Simulation summary

| compound | space group | case | functional | remark | result | observed |
|---|---|---|---|---|---|---|
| O13 Ti5 V2 | P$\bar{1}$, No. 2 | temperature: 300 | Boltzmann equation in r²SCAN+U | without scattering by spins | r2SCAN+U direction-averaged lattice thermal conductivity κ$_{L}$ at 300 K 5.26 W m-1 K-1; smallest principal value of the lattice thermal conductivity tensor at 300 K from the Boltzmann transport equation with r²SCAN+U 4.47 W m-1 K-1; ratio of maximum to minimum directional lattice thermal conductivity at 300 K from the Boltzmann transport equation with r2SCAN+U 1.34 | - |
| Cu3Ta7O19 | P63/m | - | r²SCANh | - | ε(0) 48.7 | - |
| C1 Si1 Ta3 | Cmcm, No. 63 | - | DFT (r2SCAN) | - | shear modulus of elasticity 134 GPa; Young's modulus E 343 GPa | - |
| As1 Cd2 In6 P9 Sn2 | C2, No. 5 | - | r²SCAN+rVV10 | - | V/N 25.6 Å3/atom | - |
| W5Mo | Cmmm | (010) surface | r²SCAN+rVV10 | - | specific surface energy 3.78 J/m² | - |
| tetragonal Y$_{2}$Ge$_{2}$O$_{7}$ | - | (101) surface plane | r²SCAN+rVV10 | perhaps lowered by a distortion | specific surface energy 1.39 J/m² | - |
| Ba3 O2 Rb1 | Cmcm, No. 63 | (100) surface plane | DFT (r2SCAN) | - | work function Φ 2.30 eV | - |
| wulfenite (PbMoO$_{4}$) | I4$_{1}$/a, No. 88 | temperature: 300 | DFT (r2SCAN) | - | largest eigenvalue of κ$_{lat}$ (r2SCAN, phonon BTE, T = 300 K) 1.35 W m-1 K-1; κ$_{L}$ (avg., isotopically pure, 300 K, r2SCAN-BTE) 1.31 W m-1 K-1; four-phonon scattering fraction for heat-carrying modes at 300 K from the Boltzmann transport equation with r2SCAN 15.4 %; κ-weighted median phonon MFP (r2SCAN, BTE, 300 K) 3.5 nm; phononic thermal conductivity κ$_{ph}$ parallel to the crystallographic a axis at 300 K from the BTE at the r2SCAN level 1.35 W m-1 K-1; lattice thermal cond. κ$_{latt}$ ∥ b (T = 300 K, r2SCAN, Boltzmann eq.) 1.35 W m-1 K-1 | thermal conductivity = 1.5 W/(m K) (same along a and c) |
| F1 Ge1 O3 Tb1 | Cmc2$_{1}$, No. 36 | - | DFT (r2SCAN) | - | mass density 7.31 g/cm³; signed distance to the hull of all other phases (positive above) 154 meV/atom | - |
| O20 Ta2 Ti3 V4 W1 | Cmm2, No. 35 | - | r²SCAN+U with the gap of HSE06, with independent particles | - | film k at 193 nm 1.25; refractive index n of the film at 193 nm 2.25 | - |
| Ag2 Li2 Pd1 | P4/mmm, No. 123 | - | DFT (r2SCAN) | - | bulk resistivity at room temperature 4.5 μΩ·cm | - |
| Co2 Mg1 O4 | P2/m, No. 10 | - | DFT (r2SCAN) | - | mass density 5.29 g/cm³; signed distance to the hull of all other phases (positive above) 90 meV/atom; E$_{coh}$ per atom 4.97 eV atom⁻¹ | - |
| Ba1 Cs3 Sb1 Te3 Zr1 | P2$_{1}$/c, No. 14 | - | DFT (r2SCAN) | - | V/N 51.0 Å3/atom | - |
| Mo4TcSiB2 | I4/mcm | - | DFT (LDA) | - | K$_{0}$ 308 GPa | - |
| Br1 I1 Zr1 | Cm, No. 8 | - | DFT (r2SCAN) | - | shear modulus of elasticity 12 GPa; Young's modulus E 31 GPa | - |
| anti-ThCr2Si2-type La$_{2}$BiO$_{2}$ | - | - | DFT (r2SCAN) | - | magnetic moment per atom 0.00 μ_B/atom | - |
| Pt1 Ru1 | P$\bar{6}$m2, No. 187 | - | DFT (PBEsol) | - | shear modulus of elasticity 104 GPa; Young's modulus E 282 GPa | - |
| Li1 Mg1 Nb1 O4 | Imma, No. 74 | - | r²SCANh | - | calculated smallest direct band-gap energy E$_{g}$,dir 4.16 eV; bandgap calculated with spin–orbit coupling (SOC) 4.13 eV; mass density 3.98 g/cm³; signed distance to the hull of all other phases (positive above) 76 meV/atom | - |
| K2 Na1 S3 Sb1 Se1 | Cm, No. 8 | - | r²SCAN+rVV10 | - | highest piezoelectric coupling k² for thickness-longitudinal vibration 17.5 %; piezoelectric charge coefficient d$_{33}$ along the direction of its maximum 49.0 pC/N; maximum longitudinal piezoelectric constant e$_{33}$ 0.62 C/m2; largest transverse piezoelectric stress coefficient e$_{31}$,f of a film clamped in plane 0.71 C/m2; largest g$_{33}$ over all crystal orientations 467.5 mV m/N; highest thin-film figure of merit for energy harvesting (e31,f²/ε) 6.4 GPa | - |
| CaTiO3 | Pca21 | - | DFT (r2SCAN) | - | ε(0) 79.2 | CaTiO3 (Pnma): static permittivity = 160 (ceramic, at 1 kHz) |
| TiAlB4 | P6/mmm | - | DFT (r2SCAN) | - | mass density 3.84 g/cm³; signed distance to the hull of all other phases (positive above) 71 meV/atom; E$_{coh}$ per atom 6.03 eV atom⁻¹; DOS(E$_{F}$) 0.28 per eV per atom | - |
| B6 Co4 O13 | I$\bar{4}$3m, No. 217 | - | r²SCAN+U | - | V/N 9.1 Å3/atom | volume = 9.11 Å³/atom (diffraction) |
| delafossite LuAgO$_{2}$ | R$\bar{3}$m, No. 166 | (01$\bar{1}$2) surface plane | DFT (r2SCAN) | - | specific surface energy 0.84 J/m² | - |
| Ta3 W1 | Pm$\bar{3}$n, No. 223 | - | DFT (r2SCAN) | - | shear modulus of elasticity 32 GPa; Young's modulus E 93 GPa | - |
| As2 Be1 Si3 | I$\bar{4}$m2, No. 119 | - | a fit to the RPA's screening (on r²SCAN's bands) | - | inverse screening radius 1.23 Å⁻¹ | - |
| C4 Si3 | Pna2$_{1}$, No. 33 | - | r²SCAN, for one domain at 0 K | - | magnitude of the longitudinal piezoelectric coefficient d$_{33}$ along c 0.1 pC/N | - |
| Hg2 O4 W1 | C2/c, No. 15 | temperature: 600, bands: hse06, carriers: holes, doping: 19 | perturbation theory (r²SCAN+U) | - | electronic contribution to the dielectric constant as entered in AMSET 5.6 | - |
| Be5Si2N6 | Pmma | - | hybrid DFT (HSE06) | - | calculated smallest direct band-gap energy E$_{g}$,dir 4.34 eV; mass density 3.12 g/cm³; signed distance to the hull of all other phases (positive above) 32 meV/atom | - |
| Ba16Mn8O25 | P2 | - | r²SCAN+U | - | magnetic moment per atom 0.00 μ_B/atom | - |
| 2H-LiNbS2 | P63/mmc | (0001) surface | DFT (r2SCAN) | - | ionisation energy 2.07 eV | - |
| Al4 Fe16 Ga4 Mn1 V7 | I4/mmm, No. 139 | - | DFT (r2SCAN) | - | E$_{form}$ -0.16 eV atom⁻¹ | - |
| Lu1 O6 Sb3 | Pc, No. 7 | - | DFT (r2SCAN) | - | mass density 6.97 g/cm³; signed distance to the hull of all other phases (positive above) 157 meV/atom; E$_{coh}$ per atom 4.80 eV atom⁻¹ | - |